First-principles data

- FePdSi2Y [I-4m2, No. 119]: PBEsol+SOC theoretical band gap 0.00 eV
- CuPt5 (1 1 0) [C2/m, No. 12], 8.0 Å thick: HSE06 theoretical band gap 0.00 eV
- AuV [P21/m, No. 11]: HISS theoretical band gap 0.00 eV
- O8Sc2V3 (1 0 0) [C2/m, No. 12], 9.9 Å thick: PBEsol theoretical band gap 0.00 eV
- Hf3Mg3Zr [P63/m, No. 176]: HSE06 theoretical band gap 0.00 eV
- zirconium diselenide [R-3m, No. 166], 2D sheet, layer count 2: r²SCAN+D3(BJ) theoretical band gap 0.72 eV [expt.: ZrSe2 (P-3m1): band gap 1.1 eV (film, doped, 1 layer, 300 K, ARPES)]
- CaCoP2Rh (1 0 0) [I-4m2, No. 119], 5.8 Å thick: HSE06 theoretical band gap 0.00 eV
- Ba2Se3 [I41md], (110) surface, 10.7 Å film: HISS+SOC theoretical band gap 2.35 eV
- InNTi2 MAX phase (11-20), 7.6 Å thick: PBEsol theoretical band gap 0.00 eV [expt.: bulk InNTi2 (Cr2AlC type, P63/mmc): band gap 0 eV (a metal, no gap)]
- AuSnSb [F-43m]: HSE06 theoretical band gap 0.00 eV
- CuPd2Sc3 (1 1 0) [P4/mmm, No. 123], 9.2 Å thick: PBEsol theoretical band gap 0.00 eV
- MoPt2Si2Ge [Pmc21]: r²SCAN+D3(BJ)-ATM+SOC theoretical band gap 0.00 eV